formula  symmetry  case  functional  result  experimental value
Pt4S3Se4Te  Pm  +1% biaxial strain parallel to (001)  rev-vdW-DF2  cell volume per atom 21.7 Å3/atom  -
NbW2Mo3C6  P3m1  -  GGA-PBE  cell volume per atom 10.6 Å3/atom  -
tantala (Ta2O5)  Pmmn  uniaxial [001] strain of -0.75%  PET-OMat-S (machine-learned potential)  cell volume per atom 14.1 Å3/atom  unstrained Ta2O5 (Pmmm): volume 12.73 Å³/atom (diffraction)
Hf4Si3Ge  P2/m  -  GGA-PBE  cell volume per atom 18.0 Å3/atom  -
Nb2Co3Ag  R-3m  -  GGA-PBE  density of states within about 0.2 eV of the Fermi energy 1.559 states/eV per atom; degree of spin polarisation around E_F -19.44 %; largest local spin magnetic moment μ_spin 1.316 Bohr magnetons  -
Zn5S3Se2  Cm  uniaxial [001] strain of +2%  GGA-PBE  cell volume per atom 21.7 Å3/atom  -
Al3InN4  I4/mmm  -  HSE03  calculated band gap E_g 3.33 eV  -
yttrium platinum bismuthide (YPtBi)  F-43m  -  DFT-LDA  formation energy -1.10 eV atom⁻¹  -
Zn2SSe  P3m1  -  DFT-LDA  formation energy -0.80 eV atom⁻¹  -
Ti3Al5  Pmmm  under uniaxial strain of +2% in the [100] direction, other dimensions fixed  r²SCAN  density of states within about 0.2 eV of the Fermi energy 0.545 states/eV per atom  -
Mg6S2Se3Te  P3m1  -  PET-OMAD-S+D3(BJ) (machine-learned potential)  bulk modulus K 50 GPa  -
scandium monotelluride (ScTe)  P6_3/mmc  -  r²SCAN  density of states within about 0.2 eV of the Fermi energy 0.568 states/eV per atom  -